Q: What does DFT (r2SCAN) give for Pd21Pb2P6 (Fm-3m)?
A: The bulk modulus is 166 GPa.

Task: estimate the HSE06+D3 result for CdIn4As4Se (R3m).
Answer: net magnetic moment 0.0 μB/atom

Task: estimate the r2SCAN+rVV10 result for Sr3MgCd3 (C2/m).
Answer: shear modulus 10 GPa and Young's modulus 26 GPa

Task: estimate the DFT (r2SCAN) result for tetragonal CuRh2O4.
Answer: net magnetic moment 0.1 μB/atom

Q: What does G0W0@r2SCAN (with r2SCAN's spin-orbit coupling added) give for K2Pb3I8 (C2/m)?
A: The calculated least direct gap by G0W0 with spin-orbit coupling is 3.73 eV and the calculated excess of the least direct gap over the band gap by G0W0 with spin-orbit coupling is 0.14 eV.

Task: estimate the DFT (r2SCAN) result for Mn10Sn3Ge3(10-11) surface (P-62m).
Answer: surface energy 0.9 J/m2

Task: estimate the DFT (r2SCAN) result for Hf5Ge3 (P63/mcm).
Answer: density 12.15 g/cm³, energy above competing phases 8 meV/atom, cohesive energy 6.17 eV/atom and states at Fermi level 0.37 per eV per atom

Task: estimate the DFT (r2SCAN) result for ZrMnAl (Amm2) (remark: the magnetic order is undecided).
Answer: largest atomic moment 3.46 μB, magnetisation 0.26 T, size of the spin polarisation at Fermi level 1 % and lead of parallel spins over the best other order -11 meV per magnetic atom

Task: estimate the DFT (r2SCAN) result for AcPtAl (P213).
Answer: formation energy -1.1 eV/atom

Q: What does r2SCAN+rVV10 give for KCu2VSe4 (Ama2)?
A: The formation energy is -0.8 eV/atom.

Q: What does r2SCAN+rVV10 give for RbAlTe2 (I4/mcm)?
A: The net magnetic moment is 0.0 μB/atom.

Q: What does HSE06+D3 give for Zn2TeSe (I-42d)?
A: The formation energy is -0.7 eV/atom.

Task: estimate the DFT (r2SCAN) result for Ti2PdCu2 (Immm).
Answer: mean surface energy of the equilibrium shape 1.85 J/m², share of the equilibrium shape on its main form of face 30.6 %, flatness of the equilibrium shape 1.08, elongation of the equilibrium shape 1.01 and formation energy of a 5 nm particle -0.047 eV per atom

Q: What does DFT (r2SCAN) give for AgHf4N3(01-15) surface (R-3m)?
A: The surface energy is 1.8 J/m2.

Task: estimate the DFT (r2SCAN) result for a (111) slab of Sr8Cr7O28(SeO4) (P1) (no spin).
Answer: surface energy 0.4 J/m2

Q: What does r2SCAN+rVV10 give for CsTi2OTe2 (P4/mmm)?
A: The formation energy is -1.7 eV/atom.

Task: estimate the DFT (r2SCAN) result for Mg6Ag3Cd(31-1) surface (P21/m).
Answer: surface energy 0.8 J/m2

Q: What does DFT (r2SCAN) give for Nb4Au (I4/m)?
A: The net magnetic moment is 0.0 μB/atom.

Task: estimate the hybrid DFT (HSE06) result for Cd5TeSe4 (P3m1).
Answer: calculated band gap 0.9 eV
When CdSe0.8Te0.2 (alloy, P63mc) is measured, the band gap is 1.56 eV (film, optical absorption).

Q: What does hybrid DFT (HSE06) give for Bi3ScO6 (Ia-3)?
A: The calculated least direct gap is 3.29 eV.

Q: What does r2SCAN+rVV10 give for YRhO3(121) surface (Pnma)?
A: The ionization energy is 5.1 eV.

Q: What does r2SCAN+rVV10 give for KCdBr3 (C2/c)?
A: The net magnetic moment is 0.0 μB/atom.

Q: What does DFT (r2SCAN) give for Ti5Ge2Si2 (Cmce) (remark: the magnetic order is undecided)?
A: The largest atomic moment is 0.14 μB, the magnetisation is 0.07 T, the size of the spin polarisation at Fermi level is 9 % and the lead of parallel spins over the best other order is 2 meV per magnetic atom.

Task: estimate the r2SCAN+U result for Sr2CuF6 (Cmce).
Answer: shear modulus 31 GPa and Young's modulus 82 GPa